First-principles data

Within r2SCAN+U, Ni2InGaO5 (space group P-1, #2) is found to have a volume of 10.9 Å³ per atom.
Hf3Te7 (space group P-3) was studied in rev-vdW-DF2, where its volume equals 30.4 Å³ per atom.
AgZn5C3 (space group P3, #143) was studied in r2SCAN, where its volume equals 13.4 Å³ per atom.
Within r2SCAN, Zr3MoN5 (space group C2/m, #12) is found to have a volume of 11.8 Å³ per atom.
Experimentally, Be2(BO3)F (C2/c) has a volume of 10.13 Å³/atom (diffraction). gamma-Be2(BO3)F was studied in r2SCAN, where its volume equals 10.1 Å³ per atom.
IrSiTe (space group P2/m, #10) (spin polarization neglected) was studied in r2SCAN+rVV10, where its volume equals 20.2 Å³ per atom.
BaLaV2O6 (space group I-4m2, #119) was studied in r2SCAN+U, where its volume equals 12.1 Å³ per atom.
Within r2SCAN+rVV10, TlPbOF (space group Pbcm) is found to have a volume of 19.8 Å³ per atom.